Computed values

* Sn5SiGe2 (space group Cm): HISS volume 29.2 Å3/atom
* LiTaO3 (space group Pm-3m): optPBE-vdW volume 12.5 Å3/atom; vs experimental value: LiTaO3 (R3c): volume = 10.56 Å³/atom (diffraction)